DFT results

K$_{3}$Nb$_{2}$AsSe$_{11}$ (Cc) | B3LYP (remark: it relaxed far from the starting structure) | atomic volume 32 Å³/atom; vs observed: volume = 27.76 Å³/atom (diffraction)
ScAu (Pm-3m) | vdW-DF-cx | lattice parameter a 3.359 Å; vs observed: a = 3.369 Å (experimental lattice constant quoted from earlier work)
ferric selenite (P6$_{3}$/m) | PET-OMATPES (a learned potential that was trained on r2SCAN), at its own relaxed structure and not DFT's | E$_{f}$ -1.1 eV atom⁻¹; vs observed: Fe2(SeO3)3 (phase not stated): formation enthalpy = -1706.2 kJ/mol (298 K)
Cs$_{2}$SnP$_{2}$Se$_{6}$ (P2$_{1}$/c) | B3LYP (remark: it relaxed far from the starting structure) | E$_{f}$ -0.7 eV atom⁻¹
Cr3Si (Pm-3n) | r2SCAN+rVV10 | C$_{33}$ 410 GPa | C$_{44}$ 154 GPa | C$_{66}$ 154 GPa; vs observed: C44 = 128.7 GPa (single crystal, ultrasonic wave speeds)
α-copper(I) thiocyanate | AM05 | lattice parameter a 6.582 Å | b-axis length 10.916 Å | lattice constant c 7.145 Å; vs observed: a = 6.662, b = 10.994, c = 7.224 Å (diffraction, on the paper's own axes)
defect chalcopyrite ZnGa2Se4 (I-4) | MS2 | atomic volume 24 Å³/atom
cubic magnesium silicide | PET-OMAD, Reuss's bound at 300 K, on a structure that the potential relaxed and DFT didn't | bulk modulus 52 GPa; vs observed: bulk modulus = 55 GPa (Voigt average from measured stiffnesses)
cadmium chromium selenide spinel | vdW-DF-cx | bulk modulus 73 GPa; vs observed: bulk modulus = 81 GPa (powder, 300 K, synchrotron XRD in helium)
Cs2W3O9(TeO3) (P63) | DFT (r2SCAN) | energy of cohesion 5.60 eV atom⁻¹
KTP-type rubidium titanyl arsenate | B3LYP (remark: of the electrons alone, at long wavelengths) | real part of the refractive index 1.81 | linear birefringence 0.0680; vs observed: refractive index = 1.8379 (at 633 nm, middle principal value), size of the birefringence = 0.0782 (at 1064 nm)
zinc-blende indium arsenide | B3LYP (remark: without LO-TO splitting) | highest-frequency Γ mode without LO–TO splitting 201 1/cm; vs observed: highest zone-centre phonon = 214.8 cm⁻¹
platinum diselenide (P-3m1) | r2SCANh | E$_{f}$ -0.5 eV atom⁻¹
RbSb (P212121), on the r2SCAN+rVV10 structure | mTASK | computed smallest direct band-gap energy E$_{g}$,dir 1.69 eV; vs observed: band gap = 0.88 eV
rock-salt YbS (Fm-3m) | DFT (r2SCAN) | bulk modulus 70 GPa; vs observed: bulk modulus = 72 GPa (powder, high-pressure X-ray diffraction)
Sr4V2O4(Se2O5)(SeO3)4 (Fdd2) | r2SCANh | atomic volume 15 Å³/atom; vs observed: volume = 14.90 Å³/atom (296 K, diffraction)
ceria (cerium dioxide) | r2SCAN0 | E$_{f}$ -3.6 eV atom⁻¹; vs observed: formation enthalpy = -260.2 kcal/mol, or -3.761 eV/atom (fluorite, 298 K)
B1 rubidium iodide | DFT (r2SCAN) (remark: of the electrons alone, at long wavelengths) | real part of the refractive index 1.63 | linear birefringence 0.000; vs observed: refractive index = 1.62 (wavelength region 1-8 um, derived from dielectric constant)
BiSbTeSe$_{2}$ (R3m) | r2SCAN+rVV10 | atomic volume 30 Å³/atom
PtHg$_{2}$ (P4/mmm) | revPBE+D3 | lattice parameter a 4.712 Å | lattice constant c 2.961 Å; vs observed: a = 4.687, c = 2.913 Å (diffraction)
monoclinic lanthanum dititanate, geometry: r2SCAN | hybrid DFT (HSE06) | computed energy gap 4.5 eV; vs observed: band gap = 3.8 eV (monoclinic perovskite)
zinc-blende beryllium telluride, geometry: r2SCAN | r2SCAN with independent particles and HSE06's gap, where absorption reaches 1 per μm (remark: by direct transitions alone, 1.79 eV above the indirect gap) | computed optical energy gap 4.48 eV; vs observed: band gap = 2.8 eV
PtAs2 (Pa-3) | revPBE+D3 | atomic volume 18 Å³/atom; vs observed: volume = 17.71 Å³/atom (diffraction)
braunite Mn$_{7}$SiO$_{12}$ | optB86b-vdW | spin moment per Mn atom 3.89 Bohr magnetons
cubic nickel chromite | r2SCAN+D4 | spin moment per Ni atom 1.57 Bohr magnetons | spin moment per Cr atom 2.37 Bohr magnetons; vs observed: NiCr2O4 (Fddd): ordered moment = 1.83 μB (for Ni, 2 K, neutron powder diffraction), ordered moment = 1.49 μB (for Cr, 2 K, neutron powder diffraction)
chalcopyrite ZnSnAs2 (I-42d) | revPBE | E$_{f}$ -0.2 eV atom⁻¹; vs observed: formation enthalpy = -58.6 kJ/mol
cubic Laves phase GdFe$_{2}$ | optB88-vdW | magnetization M 1.3 μB/atom; vs observed: saturation moment per atom = 1.2 μB (C15 Laves (MgCu2 type))
half-Heusler HfPtSn | BEEF-vdW | atomic volume 22 Å³/atom; vs observed: volume = 20.94 Å³/atom (diffraction)
delafossite LaCuO$_{2}$ (R-3m) | vdW-DF-cx | lattice parameter a 3.826 Å | lattice constant c 16.891 Å; vs observed: a = 3.833, c = 17.092 Å (delafossite)
orthorhombic calcium chloride (Pnnm) | PBE0 | computed energy gap 7.6 eV; vs observed: band gap = 10.5 eV (single crystal, XPS and quantum yield)
boron subphosphide (R-3m) | AM05 | atomic volume 9 Å³/atom
marcasite iron ditelluride, geometry: r2SCAN | HSE06 with spin-orbit coupling | computed energy gap 1.1 eV; vs observed: band gap = 0.35 eV (electrical transport)